crystal & symmetry & system & method & remark & result & experiment \\
\hline
W2CoNiSi2 & R-3m & on the lattice of Ta2CoNiSi2 & PBEsol & - & density of states within about 0.2 eV of the Fermi energy 1.032 states/eV per atom & - \\
LuBiO3 & R3c & - & HSE06 & - & electron band mass 0.65 mₑ & - \\
rhombohedral MoWO$_6$ & R3m, No. 160 & ε$_{biax}$ = -0.5% in the (0001) plane & r2SCAN & doubtful & orientationally averaged effective hole mass (harmonic average) 1.668 mₑ & - \\
tetragonal HgLiFrTe$_2$ & I-4m2, No. 119 & - & PET-MAD-S 1.6 (machine-learned potential) & - & bulk modulus 21 GPa & - \\
BiS2 & C2/m & - & HSE06+D3 & - & theoretical E$_g$ (direct) 1.908 eV & - \\
hexagonal RhScGe & P-62m, No. 189 & +1.6% axial strain along [11-20] at fixed cross-section & HISS & - & theoretical energy gap 0.00 eV & - \\
N-Nb$_2$O$_5$ & - & ε$_{biax}$ = -2.4% in the (001) plane & PBEsol & doubtful: the cell isn't fully relaxed & strain energy 19.91 meV per atom; average in-plane stress (tensile positive) -9.394 GPa & - \\
tetragonal CuO & P4$_2$/mmc, No. 131 & - & r2SCAN & - & atomic volume 10.8 A^3/atom & CuO (C2/c): volume = 9.85 Å³/atom (diffraction) \\
rhombohedral GaPt$_2$RhSc$_4$ & R-3m, No. 166 & - & MACE-MPA-0 (machine-learned potential) & - & arithmetic mean of the Voigt and Reuss shear moduli 42.39 GPa; Young's modulus E in the Hill approximation 113.3 GPa; C11 179.4 GPa; C12 89.54 GPa; C13 77.86 GPa; C33 189.1 GPa & - \\
orthorhombic V$_3$Ta$_3$Ti$_2$ & Immm, No. 71 & at p = 5 GPa & N12 & - & density of states within about 0.2 eV of the Fermi energy 1.609 states/eV per atom & - \\
tetragonal CuNpAsO & P4/nmm, No. 129 & - & r2SCAN & - & density of states within about 0.2 eV of the Fermi energy 0.827 states/eV per atom; near-E$_F$ spin polarization 87.95 %; maximum atom-resolved spin moment 3.311 Bohr magnetons & - \\
triclinic HgLi$_2$SiSeTe$_3$ & P1, No. 1 & - & HSE06 & - & theoretical energy gap 1.64 eV & - \\